When TaWNb2P4 (Amm2) is calculated with DFT (PBEsol), the V/N is 15.2 Å³ per atom.
In the lab, CdSe (P63mc) shows a volume of 28.05 Å³/atom (diffraction). When rock-salt cadmium selenide is calculated with PET-OMat-S (machine-learned potential), the V/N is 23.7 Å³ per atom.
When SnSi₃O₈ (P3, #143) (at 1.5 GPa) is calculated with PET-OMat-S (machine-learned potential), the V/N is 17.2 Å³ per atom.
When Sr2CuO2I2 (I4/mmm) (-1.6% uniaxial strain along [110]) is calculated with PBE+D3(BJ), the V/N is 22.6 Å³ per atom.
When Ta3Re7 (P3m1) is calculated with DFT (PBEsol), the V/N is 15.6 Å³ per atom.
When Cd7SeSTe5 (Cm) is calculated with PET-MAD-S 1.6 (machine-learned potential), the V/N is 32.7 Å³ per atom.
We ran DFT-LDA on Y₂NF₂Br (P6̄m2, #187) (at 3 GPa) and found that its V/N is 16.3 Å³ per atom.
When Pd₂EuSi (Pnma, #62) is calculated with PBE+U, the V/N is 19.1 Å³ per atom.
When Mg₂Ca₂OF₆ (Pmmn, #59) is calculated with MACE-MPA-0 (machine-learned potential), the V/N is 13.0 Å³ per atom.
We ran DFT (PBE) on Al₃GaO₆ (R32, #155) (R32 site ordering, fraction of unlike pairs = 50%) and found that its V/N is 9.1 Å³ per atom.
We ran r2SCAN meta-GGA on TiSiN₂O (Cc, #9) and found that its V/N is 14.0 Å³ per atom.
When beta1-AlCu₃ is calculated with DFT-LDA, the V/N is 11.6 Å³ per atom.
We ran DFT (PBE) on CdMnTe2 (P3m1) (remark: not the ground state) and found that its V/N is 33.8 Å³ per atom.
When B₂NP (P6̄m2, #187) is calculated with GFN1-xTB (tight binding) (remark: doubtful: it relaxed to a cell whose proportions differ from the given one's by over 8%), the V/N is 11.7 Å³ per atom.
When Mo₂S₃Te (P6̄m2, #187) (under biaxial strain of +1% in the (0001) plane) is calculated with MACE-MPA-0+D3(BJ) (machine-learned potential), the V/N is 19.3 Å³ per atom.
When ScYGa2N4 (Pm) is calculated with DFT (PBEsol), the V/N is 13.4 Å³ per atom.
When Ga₃InSe₄ (P3m1, #156) is calculated with PET-OMat-S+D3(BJ) (machine-learned potential), the V/N is 25.7 Å³ per atom.
We ran PET-OMat-S (machine-learned potential) on AlGa₅P₆ (Pm, #6) (under biaxial strain of -1.5% in the (001) plane) and found that its V/N is 20.4 Å³ per atom.
When NbBiPb₂O₆ (Amm2, #38) (under biaxial strain of -2% in the (010) plane) is calculated with DFT (PBE), the V/N is 17.8 Å³ per atom.
When ZnCd₂SnO₄ (P3m1, #156) is calculated with DFT (PBEsol), the V/N is 15.4 Å³ per atom.
We ran DFT (PBEsol) on HfGeTiO₆ (Imm2, #44) and found that its V/N is 9.6 Å³ per atom.
When W₄SeS₇ (Cm, #8) (under biaxial strain of -1% in the (100) plane) is calculated with r²SCAN+D3(BJ), the V/N is 18.0 Å³ per atom.
When GaIn₃N₄ (P3m1, #156) is calculated with SevenNet-0 (machine-learned potential), the V/N is 15.0 Å³ per atom.
When Al₈Ga₄Eu (I4/mmm, #139) is calculated with PBE+U, the V/N is 18.8 Å³ per atom.